Calculated properties

Crystal, Symmetry, System, Functional, Remark, Result, observed
rubidium niobium oxide Rb3NbO8, "I-42m, No. 121", on the lattice of K3NbO8, PBE, -, average nearest-neighbor distance 1.858 angstrom; mean first-shell distance at the Rb site 2.789 angstrom, -
lanthanum vanadium chromium oxide La2VCrO6, "P4/mmm, No. 123", -, PET-OMat-S (machine-learned potential), -, average volume per atom 12.2 Å3/atom, -
ordered In0.125Al0.875P0.625As0.375, "Cm, No. 8", on the lattice of InGa7P5As3, PBEsol, -, electron effective mass 0.34 m_0, -
Fe-Co-Ni compound FeCoNi, "Amm2, No. 38", -, EAM (force field), -, average volume per atom 11.2 Å3/atom, -
lithium bismuth oxide LiBiO2, "P-6m2, No. 187", -, r2SCAN+D3(BJ), -, average volume per atom 15.3 Å3/atom, LiBiO2 (Ibam): volume 14.51 Å³/atom (diffraction)
calcium titanium manganese oxide Ca2TiMnO6, "P4/mmm, No. 123", -, PW91, not the ground state; doubtful: it includes the strain energy of another functional's geometry, enthalpy of formation -2.76 eV atom⁻¹, -
W2Mo2Se3STe4, -, sheet, r²SCAN, doubtful, electron affinity (EA) 4.35 eV, -
ordered CuS0.5Te0.5, "Cm, No. 8", -, optB88-vdW, -, average volume per atom 21.5 Å3/atom, -
L1₀-ordered AuAg, -, +3% uniaxial strain along [100], PBE+D3(BJ), -, average volume per atom 17.0 Å3/atom, -
cubic BaTiO3, -, -, r²SCAN, -, calculated minimum direct band gap 2.280 eV, "band gap 3.41 eV (thermal gap from high-temperature equilibrium conductivity (above 600 C), conductivity minimum vs PO2)"
RbNiRe2O8, P-3, -, PBE+U, -, highest spin magnetic moment among all atomic sites 1.720 μ_B, -
tantalum tungsten nitride Ta5W5N12, "P321, No. 150", -, r2SCAN+rVV10, doubtful: it includes the strain energy of another functional's geometry, enthalpy of formation -0.84 eV atom⁻¹, -
ordered Sn0.1Si0.4Ge0.5, "R3m, No. 160", -, PET-OMat-S (machine-learned potential), -, elastic stiffness coefficient c44 38.45 GPa, -
RuNiSi2, P21, -, RPBE, -, calculated energy gap 0.00 eV, -
MgCu2-type SrAl2, "Fd-3m, No. 227", -, PW91, -, density of electronic states g(E) within roughly 0.2 eV on either side of the Fermi level 0.515 states/eV per atom, -
In2Al2NAs3, "Pm, No. 6", -, LDA, -, enthalpy of formation -0.34 eV atom⁻¹, -